First-principles data

Measurements on Zr3N4 (I-43d) find a volume of 10.94 Å³/atom (diffraction).
Task: estimate the HSE06 result for Zr3N4 [#166].
Answer: V/N 12 Å³ per atom

Q: What does r²SCAN give for AuCu2InSn4 [#164]?
A: The V/N is 22 Å³ per atom.

Q: What does r²SCAN give for ZrNbFe2AsP [Pmn21]?
A: The V/N is 14 Å³ per atom.

Task: estimate the r²SCAN result for MnFe2Ni3 [#129] (remark: doubtful: it relaxed to a cell whose proportions differ from the given one's by over 8%).
Answer: V/N 12 Å³ per atom

Task: estimate the PBEsol result for Mn3Ga2Al [Cmmm].
Answer: V/N 13 Å³ per atom

Q: What does PBEsol give for ordered Mg0.25Zn0.25Cd0.25Hg0.25Te [#82]?
A: The V/N is 32 Å³ per atom.

Q: What does rVV10 give for Zr2TiS4Se2 [#8]?
A: The V/N is 23 Å³ per atom.

Task: estimate the r²SCAN result for Cu3Ga [Pm-3m].
Answer: V/N 12 Å³ per atom